Simulation summary

Compound; Space group; Case; experiment; Functional; Remark; Result
triclinic Ra16Ga16O39(O2); P1; without spin polarization; -; DFT-r2SCAN; -; V/N 16.8 Å3/atom
Zr3GeSi; Cmmm; -; -; DFT-r2SCAN; -; V/N 19.1 Å3/atom
W7Mo24Pt; Fm-3m; -; -; DFT-r2SCAN; -; net magnetization 0.00 μ_B/atom
tetragonal SmCuAl3; I4mm; -; -; DFT-r2SCAN; 4f levels left out; computed band gap E_g 0.00 eV
cubic Rb2Pb2Te3; I213; -; -; r2SCAN+rVV10; -; "ρ_calc 5.94 g/cm³; energy above the convex hull of competing phases 26 meV atom⁻¹; E_coh 2.96 eV/atom"
hexagonal LaMgAl4; P6/mmm; -; -; DFT-r2SCAN; -; "γ (most stable face and termination) 1.00 J/m²; work function ϕ of the energetically favoured termination of the easiest-to-form crystal face 3.84 eV"
CaMg4Sn2; P42/mnm; -; -; DFT-r2SCAN; -; formation energy -0.34 eV/atom
ZrSeS2; P21/m; -; -; the study of doping limits (r2SCAN+rVV10, against HSE06's band edges); -; p-type pinning energy relative to the VBM -1.01 eV
Al3BC3; P63cm; (0001) surface; -; DFT-r2SCAN; may be polar; surface formation energy 2.15 J/m²
triclinic IrSb2C3O3F13; P-1; -; volume = 15.82 Å³/atom (103 K, diffraction); r2SCAN+rVV10; -; V/N 15.0 Å3/atom
YB4; P4/mbm; -; volume = 10.16 Å³/atom (diffraction); r2SCAN+rVV10; -; V/N 10.1 Å3/atom
tetragonal Ba7SrCu16O16; I-42m; -; -; r2SCANh; -; net magnetization 0.00 μ_B/atom
orthorhombic Y2MgTe4; Imma; -; -; r2SCAN+rVV10; -; V/N 31.9 Å3/atom
CaYO2(O2); Cm; -; -; DFT-r2SCAN; -; "maximum local moment m_max 0.31 Bohr magnetons; net magnetization 0.00 T; energy of the lowest non-ferromagnetic order relative to the ferromagnetic state -2 meV per magnetic atom"
cubic Cd8Te7S; F-43m; -; -; DFT-r2SCAN; -; V/N 33.9 Å3/atom
orthorhombic SrNiGe(001) surface; Pnma; slab: large; -; DFT-r2SCAN; -; "H adsorption energy (r2SCAN) -0.29 eV; E_ads of CO (r2SCAN) -0.56 eV; r2SCAN adsorption energy of H relative to that of CO 0.27 eV"
tetragonal Ru2IrB2; P4/mbm; -; -; DFT-r2SCAN; -; net magnetization 0.00 μ_B/atom
BaC2O2N4·3H2O; P21/c; -; -; r2SCAN+rVV10; -; formation energy -0.99 eV/atom
YIn7N8; Cm; -; -; DFT-r2SCAN; -; net magnetization 0.00 μ_B/atom
Sc3AsS; Pnma; (013) surface; -; DFT-r2SCAN; on (013), with the saddle 1.12 eV below the gas; activation barrier E_a for dissociative adsorption of H2O(g) calculated with the r2SCAN functional 0.00 eV
PuNiGa; P-62m; -; -; DFT-r2SCAN; -; "maximum local moment m_max 4.67 Bohr magnetons; net magnetization 0.00 T; absolute spin polarisation at the Fermi level 0.00 %; energy of the lowest non-ferromagnetic order relative to the ferromagnetic state -69 meV per magnetic atom"
hexagonal Gd3CoAl3Si2; P-62m; -; -; DFT-r2SCAN; -; formation energy -0.67 eV/atom
monoclinic ScAsO3; P21/m; -; -; DFT-r2SCAN; -; formation energy -2.51 eV/atom
cubic SiF4; I-43m; -; density = 2.12 g/cm³ (cubic); rev-vdW-DF2; -; "ρ_calc 2.15 g/cm³; energy above the convex hull of competing phases -3144 meV atom⁻¹"
hexagonal ErPd3Zn2(0001) surface; P63/mmc; -; -; DFT-r2SCAN; -; surface formation energy 1.31 J/m²
orthorhombic GeVO(PO4); Pna21; -; -; DFT-HSE06; -; computed band gap E_g 3.06 eV
monoclinic Sc5HfN6; C2/m; -; -; DFT-r2SCAN; -; "elongation of the equilibrium crystal shape 1; flatness of the Wulff polyhedron 1; Wulff-averaged surface energy 1.46 J/m²; 5 nm particle formation energy -2.042 eV/atom; Wulff shape sphericity Ψ 0.81"
tetragonal Sr5Tl3; I4/mcm; -; -; DFT-r2SCAN; -; V/N 39.3 Å3/atom
hexagonal Nd5Si3C; P63/mcm; -; -; DFT-r2SCAN; -; V/N 25.2 Å3/atom
cubic InGa15N16; Im-3m; -; -; r2SCANh; -; formation energy -0.16 eV/atom
Ba3ZnO4; Pnma; -; -; r2SCAN+rVV10; -; formation energy -2.52 eV/atom
cubic In16As15P; I-43m; -; -; r2SCAN+rVV10; -; net magnetization 0.00 μ_B/atom